Simulation summary

When a two-dimensional (2D) nanosheet of Ag2 Cl6 Hf1 [P$\bar{3}$1m, trigonal] (2-layer slab) is calculated with optB88-vdW, the calculated direct gap E$_g$,dir is 2.743 eV.

We ran HISS on Cl3 Hg1 Tl1 (0 1 0) [Pnma, orthorhombic] (8.6 Å thick layer) and found that its calculated direct gap E$_g$,dir is 4.459 eV. In the lab, bulk Cl3 Hg1 Tl1 (Pnma) shows a band gap of 2.74 eV (single crystal, 292 K, optical absorption edge).

When Ag1 Cu1 F6 (10$\bar{1}$0) [R$\bar{3}$, rhombohedral] (4.5 Å thick layer) is calculated with PBEsol, the calculated direct gap E$_g$,dir is 0.444 eV.

When Cr1 Cu2 Se4 [P$\bar{4}$2m, tetragonal] is calculated with r²SCAN-L (remark: doubtful: the gap is so narrow that the bands may be crossed or inverted), the calculated direct gap E$_g$,dir is 0.256 eV.

We ran r2SCAN on Ag1 K1 Se1 (1 0 0) [P4/nmm, tetragonal] (8.9 Å thick layer) and found that its calculated direct gap E$_g$,dir is 1.026 eV.

When ordered Hg$_{0.6}$Zn$_{0.4}$Te (1 0 0) [Imm2, orthorhombic] (8.9 Å thick layer) is calculated with PBEsol, the calculated direct gap E$_g$,dir is 0.981 eV.

We ran BEEF-vdW on a (11$\bar{2}$0) thin film of Ca1 P2 Zr1 (about 9 Å thick, orientation given in the ordered crystal's axes, with barium in place of the outermost calcium) (remark: doubtful: the gap is so narrow that the bands may be crossed or inverted) and found that its calculated direct gap E$_g$,dir is 0.044 eV.

We ran HSE12s on trigonal Na$_3$InCl$_6$ (0001) (12.4 Å thick layer) and found that its calculated direct gap E$_g$,dir is 5.551 eV.

We ran r²SCAN+D3(BJ)-ATM on Cd2 Mg1 Se5 Zn2 (11$\bar{2}$0) [R3m, rhombohedral] (4.1 Å thick layer) and found that its calculated direct gap E$_g$,dir is 2.678 eV.

We ran HSE06+D3 on Cu2TeCl6 [R-3] and found that its calculated direct gap E$_g$,dir is 2.969 eV.

When Cu1 In1 S3 Sr1 [P2$_1$/m, monoclinic] is calculated with HISS, the calculated direct gap E$_g$,dir is 2.162 eV.

When Ge1 I3 In1 (1 1 0) [Cmcm, orthorhombic] (16.5 Å thick layer) is calculated with LDA (remark: doubtful: the cells may differ in a second way, such as a distortion that only some of them made, so their differences needn't come from the stated change), the calculated direct gap E$_g$,dir is 1.807 eV.